Simulation summary

AgInSe2 (silver indium selenide) [R-3m], -1.5% uniaxial strain along [1-100]
functional: r2SCAN
average volume per atom: 22 Å^3/atom
observed: unstrained AgInSe2 (I-42d): volume = 27.27 Å³/atom (diffraction)

CrRu [Pm-3m]
functional: PET-OMat-S (machine-learned potential)
average volume per atom: 13 Å^3/atom

ScPO3 [R3m]
functional: PBEsol
mean electronic dielectric constant ε∞: 3.830
static refractive index n(0) averaged over directions: 1.957
optical anisotropy Δn (ne − no): -0.144

MgZnPb2As4 [I-4]
functional: r2SCAN
formation enthalpy: -0.2 eV/atom

Tl2AgIrCl6 [P-3m1], on the lattice of Cs2AgIrCl6
functional: PET-OMat-S (machine-learned potential)
remark: without LO-TO splitting
highest-frequency Γ mode without LO–TO splitting: 300 cm-1

Lu3MoO6 [R-3]
functional: PBEsol
remark: doubtful
mh* (harmonic average over directions): 7.307 m_e

Li2Ba2ZrSe5 [C2/m]
functional: BEEF-vdW
mh* (harmonic average over directions): 0.550 m_e

KLi2As [R-3m]
functional: PBEsol
average volume per atom: 23 Å^3/atom

K2NaLiSSe [Pmm2]
functional: WC
average volume per atom: 25 Å^3/atom

In4GaAs3Sb2 [R3m], at 6 GPa
functional: r2SCAN
average volume per atom: 27 Å^3/atom

MgScPtRh [F-43m]
functional: PBEsol
direction-averaged Drude plasma frequency: 4.727 eV
orientationally averaged ρλ figure of merit: 12.87 10⁻¹⁶ Ω m²
polycrystalline Poisson's ratio ν (Hill average): 0.373

Pt2Cl5F3 [Cm]
functional: GW (G₀W₀@r²SCAN)
calculated E_gap: 2.2 eV

AgGaO2 (silver gallium oxide) [I-42d]
functional: SevenNet-0 (machine-learned potential)
average volume per atom: 14 Å^3/atom
observed: AgGaO2 (Pna21): volume = 13.59 Å³/atom (293 K, diffraction)

Au2CuSb2Sn [R3m]
functional: PET-MAD-S 1.6 (machine-learned potential)
remark: without LO-TO splitting
highest-frequency Γ mode without LO–TO splitting: 163 cm-1

Pb5S2Se2Te [R3m], +1% uniaxial strain along [0001]
functional: AM05
strain energy: 0.423 meV per atom
σ (uniaxial, tension positive): 0.490 GPa

NiAgCu3 [R3m]
functional: MACE-MPA-0 (machine-learned potential)
shear modulus (VRH average): 46.08 GPa
Hill-averaged Young's modulus: 123.3 GPa
c11: 212.9 GPa
c12: 101.2 GPa
c13: 76.31 GPa
c33: 211.5 GPa

CoCu2Pd2 [P3m1], at 16 GPa
functional: r²SCAN+rVV10
N(E) within ~0.2 eV of EF: 0.656 states/eV per atom
spin polarization around the Fermi energy: -67.16 %
largest local spin magnetic moment μ_spin: 2.076 μ_B

Cd2InBi [P4/mmm]
functional: r2SCAN
calculated E_gap: 0.0 eV

Au2SiSe3 [Cc]
functional: HSE06
average volume per atom: 26 Å^3/atom

Sc6In2O [Fm-3m]
functional: rSCAN
formation enthalpy: -1.1 eV/atom

Mo2Ag2Cu [I4mm], at 12 GPa
functional: PBEsol
remark: without LO-TO splitting
highest-frequency Γ mode without LO–TO splitting: 259 cm-1

GaAl2N3 [P-3m1], +3.6% shear strain between [0001] and [1-100]
functional: HSE06
calculated E_gap: 4.0 eV
observed: GaAl2N3 (alloy, P63mc): band gap = 4.87 eV (film, optical transmittance and reflectance)

NbNiPd [I4mm]
functional: r²SCAN+rVV10
average volume per atom: 14 Å^3/atom

Na2La4Ta2S11O [P1]
functional: r2SCAN
mass per unit volume: 4.860 g/cm^3
mean NN distance: 2.480 angstrom
lattice constant a: 6.511 angstrom
unit-cell edge length b: 7.264 angstrom
c-axis lattice parameter: 9.626 angstrom
average nearest-neighbor distance for oxygen atoms: 1.867 angstrom

Hf2ZrSe4Te2 [P3m1]
functional: LDA
remark: doubtful: it includes the strain energy of another functional's geometry
formation enthalpy: -1.2 eV/atom

wurtzite InP [P63mc], -2.4% uniaxial strain along [11-20]
functional: MACE-MPA-0 (machine-learned potential)
average volume per atom: 26 Å^3/atom
observed: unstrained InP (F-43m): volume = 25.41 Å³/atom (diffraction)

Sn2O3 [R-3], +2.4% biaxial strain in the (0001) plane, other dimensions held
functional: r²SCAN+rVV10
mean NN distance: 2.098 angstrom
shortest Sn–neighbor distance in the first coordination shell: 2.081 angstrom
longest Sn–neighbour distance in the first coordination sphere: 2.166 angstrom

SrAuZn2Sn [Imm2]
functional: r²SCAN+rVV10+SOC
average volume per atom: 22 Å^3/atom

Ga4CN2O [I-42m]
functional: SCAN
average volume per atom: 12 Å^3/atom

CuSeO3 [P21/m], on the lattice of AgSeO3
functional: HSE06
largest local spin magnetic moment μ_spin: 0.688 μ_B
observed: unstrained CuSeO3 (monoclinic, P21/c): ordered moment = 0.46 μB (for Cu, 1.5 K, neutron diffraction)

B5N2As3 [Imm2]
functional: PBEsol
remark: without LO-TO splitting
highest-frequency Γ mode without LO–TO splitting: 945 cm-1

Rb3K2AgBiSb [R3m]
functional: r2SCAN
ω_max(Γ) of the simulation cell: 173.6 cm-1
E_mix (ref. Rb3K2AgSb2 and Rb3K2AgBi2, both R-3m): 0.678 meV per atom